Benchmark for SrMn3(P2O7)2 (P21/c)

Volume. Calculations give 12.27 Å³/atom with r²SCAN+U. In the lab it is 12.17 Å³/atom (293 K, diffraction).